Formula  Space group  Case  Method  Remark  Result  experiment
PdNi3GeSi  Pmma  at 6 GPa  PET-OMat-S (machine-learned potential)  -  atomic volume 12.2 A^3/atom  -
ScTaBi$_2$Cl$_2$  #10  under 4 GPa pressure  PBE+D3(BJ)  -  electronic DOS in a window of about ±0.2 eV centered on the Fermi energy 0.510 states/eV per atom  -
BiTeF  #186  -  DFT-LDA  -  harmonic mean of the directional hole effective masses 0.438 m_e  -
hexagonal lithium phosphide  #194  -  CHGNet 0.3.0 (machine-learned potential)  -  atomic volume 14.9 A^3/atom  volume = 14.63 Å³/atom (167 K, diffraction)
Cu$_2$NiSn  #6  -  PET-OMat-S (machine-learned potential)  -  compression modulus 126 GPa  -
Y$_5$Pt$_2$Bi  #140  -  GGA-PBE  doubtful: the average over energy may be far from the value at the Fermi level itself, and can even change the other way  electronic DOS in a window of about ±0.4 eV centered on the Fermi energy 0.954 states/eV per atom  -
Pd$_3$Ni$_5$  #6  +1.2% isotropic strain within the (001) plane  SevenNet-0 (machine-learned potential)  -  atomic volume 12.9 A^3/atom  -
Sb2Te3  -  sheet, +1% biaxial strain in its plane  GGA-PBE  -  strain energy per atom 1.179 meV per atom; mean in-plane 2D stress (positive = tensile) 0.717 N/m  -
Cs2AuSbCl6  P4/mmm  -  PET-MAD-S 1.6 (machine-learned potential)  -  formation enthalpy -1.37 eV/atom  -
RuCoAl2  P4/mmm  -  DFT-LDA  -  electronic DOS in a window of about ±0.2 eV centered on the Fermi energy 0.607 states/eV per atom; mean Fermi velocity ⟨v$_F$⟩ 3.735 10⁵ m/s  -
VMn$_2$Tl  #225  -  r²SCAN  doubtful  atomic volume 16.7 A^3/atom  -
Cu  I4/mmm  -  PET-OMat-S (machine-learned potential)  -  atomic volume 11.8 A^3/atom  Cu (Fm-3m): volume = 11.81 Å³/atom (diffraction)